Simulation summary

crystal, symmetry, method, remark, result, experiment
RbNaMg₂H₆, #123, HSE06 hybrid DFT, -, theoretical smallest valence-to-conduction band separation at the same k-point 4.36 eV, -
Li₆TlSbO₆, #166, r2SCAN meta-GGA, -, theoretical smallest valence-to-conduction band separation at the same k-point 4.05 eV, -
RbLiO, #129, HSE06 hybrid DFT, -, theoretical smallest valence-to-conduction band separation at the same k-point 3.30 eV, -
PrBS₃, #33, HSE06 hybrid DFT, 4f levels left out, theoretical smallest valence-to-conduction band separation at the same k-point 3.42 eV, -
Li₃AgCl₄, #8, r2SCAN meta-GGA, -, theoretical smallest valence-to-conduction band separation at the same k-point 3.85 eV, -
KLaCdTe3, R3m, HSE06 hybrid DFT, -, theoretical smallest valence-to-conduction band separation at the same k-point 2.11 eV, -
InIO₅, #15, HSE06+D3, -, theoretical smallest valence-to-conduction band separation at the same k-point 2.55 eV; crystal density 6.33 g cm⁻³, -
Tl₂HgO₂, #139, HSE06 hybrid DFT, -, theoretical smallest valence-to-conduction band separation at the same k-point 1.03 eV, -
BaFeO₃, #164, r2SCAN+U, -, theoretical smallest valence-to-conduction band separation at the same k-point 1.22 eV, -
gamma-magnesium orthogermanate, -, HSE06 hybrid DFT, -, theoretical smallest valence-to-conduction band separation at the same k-point 5.22 eV, "Mg2GeO4 (spinel, Fd-3m): optical gap 5.1 eV (film, spectroscopic ellipsometry)"
beryllium oxide, #55, r2SCAN+rVV10, -, theoretical smallest valence-to-conduction band separation at the same k-point 8.30 eV, "BeO (wurtzite, P63mc): band gap 10.6 eV"
MgZrSb₂O₈, #3, HSE06 hybrid DFT, -, theoretical smallest valence-to-conduction band separation at the same k-point 4.68 eV, -
NaMgAlH₆, #146, HSE06 hybrid DFT, -, theoretical smallest valence-to-conduction band separation at the same k-point 3.47 eV, -
Th₃N₂S₂F₂, #119, HSE06 hybrid DFT, -, theoretical smallest valence-to-conduction band separation at the same k-point 2.27 eV, -
LiYTiO₄, #113, HSE06 hybrid DFT, -, theoretical smallest valence-to-conduction band separation at the same k-point 4.13 eV, -
CaHgO2, R-3m, PBE0, -, theoretical smallest valence-to-conduction band separation at the same k-point 5.02 eV; crystal density 6.49 g cm⁻³, -